Within r2SCAN meta-GGA, a two-dimensional crystal of FeS (No. 129) (layer count 5) (remark: doubtful) is found to have a calculated band gap of 0.00 eV. In the lab, FeS (P-62c) shows a band gap of 0.1 eV (p-type).
Within vdW-DF-cx, L12 NbCo₃(111) surface (No. 221) (d_slab = 12.4 Å) is found to have a calculated band gap of 0.00 eV.
MoO3-II (P21/m) was studied in HSE06@PBE, where its calculated band gap equals 3.35 eV. Measurements on MoO3 (α, orthorhombic) find a band gap of 3.0 eV (bulk, approximate value).
Within DFT (PBE), the (111) surface of LaIn3 (Pm-3m) (5.5 Å film) is found to have a calculated band gap of 0.00 eV. Experiment gives bulk LaIn3 (Pm-3m) a band gap of 0 eV (a metal, no gap).
A two-dimensional crystal of Sb₂Se₃ (No. 62) (layer count 3) was studied in PBE+D3(BJ), where its calculated band gap equals 0.74 eV. As measured, bulk Sb2Se3 (orthorhombic, Pnma) has a band gap of 1.2 eV.
B4 MgS(10-10) surface (d_slab = 7.0 Å) was studied in DFT (PBEsol), where its calculated band gap equals 3.29 eV.
Within r2SCAN meta-GGA, PaSb₂(100) surface (No. 129) (d_slab = 4.3 Å) is found to have a calculated band gap of 0.00 eV.
CdZnTe₂(11-20) surface (No. 156) (d_slab = 9.0 Å) was studied in HSEsol, where its calculated band gap equals 2.45 eV.
Within PBE+D3(BJ), BaSeS(010) surface (No. 9) (d_slab = 7.2 Å) is found to have a calculated band gap of 1.01 eV.
Within HSE06@PBE, 2H-AlP(10-10) surface (d_slab = 10.0 Å) is found to have a calculated band gap of 2.59 eV. In the lab, bulk AlP (phase not stated) shows a band gap of 2.45 eV (approximate).
Within RPBE, Ag₂CuSn(100) surface (No. 59) (d_slab = 7.1 Å) is found to have a calculated band gap of 0.00 eV.
Within DFT (PBE), a (100) film of WGeSi (about 8 Å thick, with Ta for the outermost Ge) is found to have a calculated band gap of 0.00 eV.